DFT results

compound; symmetry; system; theory; remark; result; experiment
Au2Ag3; R-3m; -; DFT (r2SCAN); -; density of states N(E) averaged over approximately E_F ± 0.2 eV 0.259 states/eV per atom; -
tetragonal cesium tetrachloromanganate(II); I4/mmm, No. 139; -; DFT (r2SCAN); not the ground state; "elastic stiffness coefficient c33 38.39 GPa; elastic stiffness coefficient c44 4.10 GPa; largest atomic spin magnetic moment 4.588 μ_B; Poisson's ratio ν_H in the Hill approximation 0.323; longitudinal wave velocity of the polycrystalline aggregate 3.068 km s⁻¹; shear sound speed (polycrystalline) 1.570 km s⁻¹"; ordered moment 4.9 μB (α (low-temperature, K2NiF4 type), for Mn, 4.2 K, neutron diffraction)
Hf5CoZn4; P4/mmm; -; hybrid DFT (HSE06); -; calculated band-gap energy 0.00 eV; -
monoclinic ferric oxychloride; P2/c, No. 13; fixed FeOBr cell; BEEF-vdW; -; net magnetic moment μ 0.00 μB per atom; -
Zr3O; P6322; at 10 GPa; PET-MAD-S 1.6 (machine-learned potential); -; V/N 16.8 A^3/atom; Zr3O (R-3c) at ambient pressure: volume 17.83 Å³/atom (diffraction)
RbSbSeTe; R3m; on the lattice of KSbSeTe; DFT-PBEsol; -; calculated band-gap energy 0.78 eV; -
tetragonal RbMgAs; P4/nmm, No. 129; -; DFT-PBEsol; doubtful; static dielectric constant ε_0 11.9; -
rhombohedral Ca4ZnPb2; R-3m, No. 166; fixed Ca4HgPb2 cell; PET-MAD-S 1.6 (machine-learned potential); -; bulk modulus 28 GPa; -
rhombohedral La6UO12; R-3, No. 148; -; DFT (r2SCAN); -; "lowest zone-center optical phonon frequency (negative if imaginary) 89.99 1/cm; relative permittivity ε_r (electronic contribution, averaged over directions) 4.287; direction-averaged n(0) 2.071; double refraction (n_e − n_o) -0.059"; -
cubic Rb4MoS4; P-43m, No. 215; -; DFT (LDA); -; largest atomic spin magnetic moment 1.269 μ_B; -
B-tantalum(V) oxide; -; -; hybrid DFT (HSE06); -; "minimum first-shell distance around O 1.834 Å; longest center-to-vertex distance in the O coordination polyhedron 2.147 Å"; -
tetragonal C12H36Br2P4Tc; I-42m, No. 121; -; DFT-PBEsol; -; calculated band-gap energy 0.00 eV; -